Q: What does PBEsol give for Zr3Ta3In2 [I4mm] (on the lattice of Ta3Nb3In2)?
A: The C33 is 221.0 GPa, the C44 is 94.85 GPa, the ν<sub>H</sub> is 0.333, the speed of sound (longitudinal, polycrystalline) is 4.817 km s⁻¹, the isotropic aggregate V<sub>S</sub> is 2.412 km s⁻¹ and the Debye temperature derived from elastic moduli is 305.4 K.

Task: estimate the SevenNet-0 (machine-learned potential) result for MgSb<sub>2</sub>O<sub>6</sub> [P-42<sub>1</sub>m, No. 113].
Answer: average volume per atom 12.0 Å^3/atom
As measured, MgSb2O6 (P42/mnm) has a volume of 10.97 Å³/atom (diffraction).

Task: estimate the OFR2 result for ZrTi<sub>3</sub>C<sub>4</sub> [Cmmm, No. 65] (keeping the Ti<sub>3</sub>VC<sub>4</sub> lattice).
Answer: near-Fermi-level density of states (DOS, window half-width ≈ 0.2 eV) 0.139 states/eV per atom

Q: What does SOGGA give for MoWTa<sub>2</sub>Se<sub>8</sub> [P-6m2, No. 187] (-1.6% [11-20] uniaxial strain)?
A: The near-Fermi-level density of states (DOS, window half-width ≈ 0.4 eV) is 0.366 states/eV per atom.

Q: What does PBEsol give for Cu<sub>4</sub>PtCo<sub>3</sub> [P2/m, No. 10] ((001) in-plane biaxial strain of -1.6%)?
A: The magnetic moment is 0.61 Bohr magnetons per atom.

Task: estimate the r2SCAN result for Pd<sub>2</sub>Ge [P4/nmm, No. 129] ((001) in-plane biaxial strain of +2.4%).
Answer: average volume per atom 15.9 Å^3/atom

Task: estimate the LDA+U result for Fe<sub>2</sub>CuAgO<sub>4</sub> [P-6m2, No. 187].
Answer: largest local magnetic moment (spin contribution) 4.118 Bohr magnetons

Task: estimate the LDA result for ε-TeI<sub>4</sub> (uniaxial [001] strain of +2.25%, laterally clamped).
Answer: theoretical energy gap 1.32 eV

Q: What does HSE03+SOC give for Sb3S2 [I4/mmm]?
A: The near-Fermi-level density of states (DOS, window half-width ≈ 0.2 eV) is 0.412 states/eV per atom.

Task: estimate the r²SCAN+D3(BJ)-ATM+SOC result for ScSb [P63/mmc] (started as NiAs type).
Answer: theoretical energy gap 0.00 eV

Q: What does GAM give for Ga<sub>6</sub>ZrMg [C2/m, No. 12] (ordered, space group C2/m)?
A: The near-Fermi-level density of states (DOS, window half-width ≈ 0.4 eV) is 0.376 states/eV per atom and the total energy with respect to the P4/mmm-ordered phase is 0.000 meV atom⁻¹.

Q: What does SCAN give for TaNbC2 [P2/m] (P4/mmm order)?
A: The theoretical energy gap is 0.00 eV.

Task: estimate the PET-MAD-S 1.6 (machine-learned potential) result for TaHf<sub>2</sub>B<sub>6</sub> [P6/mmm, No. 191].
Answer: compression modulus 217 GPa

Q: What does r2SCAN give for Cd<sub>2</sub>SeTe [P3m1, No. 156]?
A: The theoretical density is 5.594 g cm⁻³, the average nearest-neighbour interatomic distance is 2.706 Å, the length of lattice vector a is 4.488 Å, the unit-cell edge length c is 7.343 Å and the d<sub>min</sub>(Cd–any atom) is 2.659 Å.

Q: What does r2SCAN give for Ga<sub>3</sub>Al<sub>5</sub>Co<sub>6</sub> [Pm, No. 6] (ordering with Pm symmetry, 42% of pairs unlike)?
A: The E<sub>form</sub> is -0.33 eV/atom.

Task: estimate the HSE06 result for NaTiPO5 [C2/c].
Answer: theoretical E<sub>g</sub>^dir 4.636 eV